Task: estimate the GGA-PBEsol result for U2Co3Si in P6_3/mmc.
Answer: mean atomic volume 13.6 Å^3/atom

Q: What does MACE-MPA-0 (machine-learned potential) give for YIn2AlN4 in I4/mmm?
A: The mean atomic volume is 12.5 Å^3/atom.

Task: estimate the EAM (force field) result for Pt2Cu3 in I4/mmm (remark: doubtful: it relaxed to a cell whose proportions differ from the given one's by over 8%).
Answer: mean atomic volume 12.4 Å^3/atom

Q: What does GFN1-xTB (tight binding) give for B4P3Bi in I-42m?
A: The mean atomic volume is 13.6 Å^3/atom.

Q: What does GGA-PBEsol give for In3Al2P3As2 in R3m (-3.6% (0001) biaxial strain)?
A: The mean atomic volume is 23.2 Å^3/atom.

Q: What does AM05 give for Rb2SI4 in I4/mmm?
A: The mean atomic volume is 47.9 Å^3/atom.

Task: estimate the PBEsol+D3 result for NaBrF2 in R-3m (at 5 GPa).
Answer: mean atomic volume 15.8 Å^3/atom

Q: What does vdW-DF3-opt2 give for Rb2YBiS4 in P2/m?
A: The mean atomic volume is 27.7 Å^3/atom.

Task: estimate the rev-vdW-DF2 result for HfPt2SSe5 in Cm.
Answer: mean atomic volume 22.2 Å^3/atom

Task: estimate the GGA-PBEsol result for BaIrF6 in R-3m.
Answer: mean atomic volume 14.5 Å^3/atom
In the lab, BaIrF6 (R-3) shows a volume of 14.38 Å³/atom (293 K, diffraction).

Q: What does GGA-PBEsol give for MgY2Ag in P2_1/m?
A: The mean atomic volume is 24.9 Å^3/atom.

Task: estimate the rVV10 result for TiPt2S3Se3 in P3m1.
Answer: mean atomic volume 20.9 Å^3/atom

Task: estimate the r²SCAN result for Sb2O2Se in Immm (P = 2 GPa).
Answer: mean atomic volume 20.3 Å^3/atom

Q: What does PET-MAD-S 1.6 (machine-learned potential) give for In2Al4As5Bi in P3m1?
A: The mean atomic volume is 26.2 Å^3/atom.

Task: estimate the r²SCAN+rVV10 result for GePbC2 in P3m1 (at 4 GPa).
Answer: mean atomic volume 14.6 Å^3/atom

Q: What does GGA-PBEsol give for Nb2WSi3C6 in P3m1?
A: The mean atomic volume is 11.9 Å^3/atom.